Simulation summary

| crystal | symmetry | case | theory | result | experiment |
|---|---|---|---|---|---|
| UNa2Te2O10 | C2/m | - | r2SCAN, of the electrons alone, at long wavelengths | refr. index 1.883; refractive index anisotropy (Δn) 0.264 | - |
| AgKSe | P4/nmm | - | r2SCAN+rVV10 | magnetic moment 0.00 μ_B/atom | - |
| Zr5Ba5Ge2S19 | C2/m | - | r2SCAN+rVV10 | magnetic moment 0.00 μ_B/atom | - |
| Tl4BaV2O8 | P42/mnm | - | r²SCAN | calculated direct gap E_g^dir 2.95 eV | - |
| CdLuCI | P-3m1 | - | r2SCAN+D4 with independent particles and r2SCAN+D4's gap | electronic contribution to the relative permittivity at the independent-particle level 8.56; spread of the absorption onset energy E_onset between polarisations 0.20 eV | - |
| cubic CsSnI3 | Pm-3m | - | HSE06 | calculated direct gap E_g^dir 0.49 eV | - |
| CdAgCsS2 | Cmme | - | DD-RSH-CAM with spin-orbit coupling | calculated VBM–CBM gap 3.74 eV | CdAgCsS2 (alloy, I4/mmm): band gap 2.42 eV (diffuse reflectance) |
| TlPdLa | P-62m | - | PBEsol | logarithmically averaged phonon energy ħω_log 8.8 meV; clean-limit London penetration depth 80 nm; clean-limit coherence length 142 nm; superconducting gap variation over the Fermi surface 20 %; product λ⟨ω²⟩ of EPC constant and mean square phonon frequency 69 meV² | - |
| Rb2U2O7 | C2/m | - | r²SCAN | mean atomic volume 18.7 Å^3/atom | Rb2U2O7 (P21/c): volume 17.53 Å³/atom (diffraction) |
| PtPS | P21/c | - | r²SCAN | density ρ 8.02 g/cm^3; decomposition energy ΔE_d (compound minus competing phases) 34 meV/atom; energy of cohesion 4.60 eV per atom | - |
| K4H3(OH) | Cm | - | rev-vdW-DF2 | mean atomic volume 19.5 Å^3/atom | - |
| AlRu2B2 | Cmmm | without spin polarization | r²SCAN | ΔH_f -0.38 eV per atom | - |